[r²SCAN] trigonal Cu₂InGaO₄ (space group No. 164): formation energy from the elements = -1.36 eV/atom
[HSE] triclinic Ag₂₄IrP₇Te₃₂ (space group No. 1): calculated Eg = 0.63 eV
[r²SCAN] triclinic Bi₄MnFe₃O₁₂ (space group No. 1): formation energy from the elements = -1.52 eV/atom
[r²SCAN] cubic Y₂O₃: V/N = 14.9 A^3/atom; vs lab value: volume = 14.81 Å³/atom (diffraction)
[r²SCAN] orthorhombic ErNiAl₂ (space group No. 63) (remark: 4f moments left out): magnetic moment = 0.00 μB per atom
[r²SCAN] rhombohedral Ti₃Ni₄Ga₂ (space group No. 166), (0001) surface plane, spin-restricted: surface formation energy = 1.56 J m-2
[GGA-PBEsol] MgRh3 (space group Imm2): magnetic moment = 0.00 μB per atom
[HSE] orthorhombic La₃NbO₇ (space group No. 63): calculated Eg = 4.35 eV; vs lab value: La3NbO7 (phase not stated): band gap = 3.9 eV (powder)
[r2SCAN+rVV10] tetragonal Ga₂BiP (space group No. 122), interstitial B: volume change on inserting one B atom = 23.2 Å^3, change in total magnetization of the cell upon insertion of one B atom = 0.96 μB
[r2SCAN+rVV10] orthorhombic NbTe₃ (space group No. 63), (010) surface plane: work function = 5.01 eV
[r²SCAN] hexagonal AgCuAl₂O₄ (space group No. 187): magnetic moment = 0.00 μB per atom
[r2SCAN+rVV10] ThTcGe2 (space group Pnma), (010) surface: work function = 3.97 eV